{"formula": "Ba2In2Se5", "sg": "Pbca, orthorhombic", "case": "geometry from r2SCAN plus rVV10 nonlocal correlation", "xc": "G0W0@r²SCAN, plus r²SCAN's shift by spin-orbit coupling", "calculated band gap [eV]": 2.76}
{"formula": "AlV4S8", "sg": "F-43m, cubic", "xc": "HSE06+D3", "volume [Å³ per atom]": 17.3}
{"formula": "rocksalt vanadium nitride", "xc": "r²SCAN+D4", "remark": "in its own antiferromagnetic order", "magnetic moment [μB per atom]": 0.00}
{"formula": "cubic boron antimonide", "xc": "HSE", "volume [Å³ per atom]": 17.8}
{"formula": "NaClO3", "sg": "P213", "xc": "revPBE+D3", "bulk modulus [GPa]": 27, "experiment": "bulk modulus = 25.9 GPa (single crystal, 298 K, from single-crystal elastic constants)"}
{"formula": "β-MgMoO4", "sg": "C2/m", "xc": "vdW-DF-cx", "lattice constant a [Å]": 10.325, "lattice constant b [Å]": 9.317, "lattice constant c [Å]": 7.072, "cell angle β [degrees]": 107.06}
{"formula": "corundum-type Mg4Ta2O9", "sg": "P-3c1, trigonal", "case": "structure from r2SCAN relaxation", "xc": "GLLB-SC", "calculated band gap [eV]": 7.21}
{"formula": "pyrochlore silver antimonate", "case": "structure from r2SCAN relaxation", "xc": "PBE0", "calculated band gap [eV]": 2.83, "experiment": "band gap = 2.3 eV (powder, spectroscopic ellipsometry)"}
{"formula": "BaCuSeF", "sg": "P4/nmm, tetragonal", "xc": "vdW-DF-cx", "volume [Å³ per atom]": 19.8}
{"formula": "Heusler Rh2CuSn", "xc": "vdW-DF2", "volume [Å³ per atom]": 16.4, "experiment": "volume = 14.51 Å³/atom (diffraction)"}
{"formula": "scheelite-type calcium molybdate", "sg": "I4_1/a, tetragonal", "xc": "optB88-vdW", "remark": "without LO-TO splitting", "highest zone-center phonon [cm⁻¹]": 862, "experiment": "highest zone-centre phonon = 877 cm⁻¹ (Raman spectroscopy)"}
{"formula": "β-beryllium iodide", "xc": "optB88-vdW", "volume [Å³ per atom]": 33.2, "experiment": "volume = 33.01 Å³/atom (diffraction)"}
{"formula": "bertrandite Be4Si2O7(OH)2", "xc": "AM05", "volume [Å³ per atom]": 9.1, "experiment": "volume = 8.94 Å³/atom (diffraction)"}
{"formula": "Ba2GdInSe5", "sg": "Cmc2_1, orthorhombic", "case": "geometry from r2SCAN plus rVV10 nonlocal correlation", "xc": "CAM-B3LYP", "calculated band gap [eV]": 4.56, "experiment": "band gap = 2.24 eV (diffuse reflectance)"}
{"formula": "NaMnF3", "sg": "Pnma", "xc": "vdW-DF-cx", "formation energy [eV per atom]": -2.55}
{"formula": "Nd3Ni13B2", "sg": "P6/mmm, hexagonal", "xc": "revPBE+D3", "remark": "4f moments left out", "spin moment of Ni [μB]": 0.29}
{"formula": "sillenite Bi12TiO20", "xc": "r²SCAN+D4", "formation energy [eV per atom]": -1.54}
{"formula": "cesium silver bismuth bromide double perovskite", "xc": "revPBE+D3", "remark": "without LO-TO splitting", "highest zone-center phonon [cm⁻¹]": 171, "experiment": "highest zone-centre phonon = 177 cm⁻¹ (by Raman spectroscopy, on a single crystal)"}
{"formula": "3R-ZrCl2", "sg": "R3m", "xc": "r²SCAN", "volume [Å³ per atom]": 22.5, "experiment": "volume = 21.33 Å³/atom (diffraction)"}
{"formula": "Eu2W3O12", "sg": "C2/c", "xc": "r²SCAN+D4", "magnetic moment [μB per atom]": 0.71}
{"formula": "spinel FeCr2S4", "sg": "Fd-3m", "xc": "PBE+D3", "remark": "D3 may have made this false", "volume [Å³ per atom]": 17.3, "experiment": "volume = 17.85 Å³/atom (diffraction)"}
{"formula": "double perovskite Ca2InNbO6", "xc": "RPBE", "electronic permittivity": 4.80}
{"formula": "tetragonal strontium carbide", "xc": "HSE", "lattice constant a [Å]": 4.110, "experiment": "a = 4.12, c = 6.72 Å (CaC2 type)"}
{"formula": "europium iron garnet", "sg": "Ia-3d, cubic", "xc": "PBE0", "formation energy [eV per atom]": -2.29}